Simulation summary

formula  symmetry  case  method  average volume per atom [Å^3/atom]  observed
trigonal CNbV  P3m1, #156  -  PET-OMAD-S (machine-learned potential)  12.2  -
wurtzite BP  P63mc  at 6 GPa  PET-OMat-S+D3(BJ) (machine-learned potential)  11.1  BP (F-43m) at ambient pressure: volume = 11.68 Å³/atom (diffraction)
BN  P-6m2  -  DFT-LDA  8.7  BN (F-43m): volume = 5.91 Å³/atom (diffraction)
cubic Ca4OSe3  Pm-3m, #221  -  DFT-LDA  22.0  -
TiNbCN  I41md  -  PET-OMat-S (machine-learned potential)  10.6  -
CuNiAl2  Fm-3m  -  DFT (PBEsol)  12.2  -
rhombohedral AlBN2  R3m, #160  under uniaxial strain of +0.5% in the [0001] direction  DFT (PBEsol)  8.2  -
tetragonal N2NbTa  P4/mmm, #123  -  DFT-LDA  10.5  -
tetragonal platinum(II) sulfide  -  -3% equibiaxial strain in (001)  DFT (PBE)  18.4  unstrained PtS (P42/mmc): volume = 18.36 Å³/atom (diffraction)
T2-MgAl2C2  P-3m1  -3% uniaxial strain along [11-20]  PET-OMat-S (machine-learned potential)  11.4  unstrained MgAl2C2 (P-3m1): volume = 11.49 Å³/atom (298 K, diffraction)
cubic HfNiSi  F-43m, #216  -  PET-OMAD-S (machine-learned potential)  15.7  -
zinc-blende ZnS  F-43m  at 3 GPa  DFT (PBEsol)  18.6  ZnS (F-43m) at ambient pressure: volume = 19.78 Å³/atom (diffraction)
tetragonal As2BGa  P-4m2, #115  +2.4% equibiaxial strain in (001)  DFT (PBEsol)  18.4  -
tetragonal AlGaN2  P4/mmm, #123  -  PET-OMat-S (machine-learned potential)  9.1  -
hexagonal AuGeLu  P63mc, #186  +4.5% equibiaxial strain in (0001)  DFT-LDA  20.1  unstrained AuGeLu (P63mc): volume = 19.68 Å³/atom (diffraction)
tetragonal PtRuSi2Ti  I-4m2, #119  -  PET-OMat-S (machine-learned potential)  15.4  -
tetragonal Cu2Pt  I4/mmm, #139  -  PET-OMat-S (machine-learned potential)  13.1  -
hexagonal CaPt5  P6/mmm, #191  -  DFT (PBEsol)  17.8  -
trigonal Al2C2Nb3W  P3m1, #156  -  DFT (PBEsol)  14.0  -
rhombohedral diyttrium carbide  R-3m, #166  1.5 GPa  DFT (PBE)  22.5  Y2C (R-3m) at ambient pressure: volume = 22.71 Å³/atom (diffraction)
tetragonal CdHf2  I4/mmm, #139  -  DFT (PBEsol)  20.9  -
rock-salt calcium sulfide  Fm-3m, #225  2 GPa  PBE+D3  22.0  CaS (Fm-3m) at ambient pressure: volume = 23.03 Å³/atom (diffraction)
antifluorite sodium telluride  -  -  DFT (PBEsol)  31.8  volume = 32.60 Å³/atom (diffraction)
GaBP2  P3m1  +3% biaxial strain in the (0001) plane  DFT (PBE)  17.0  -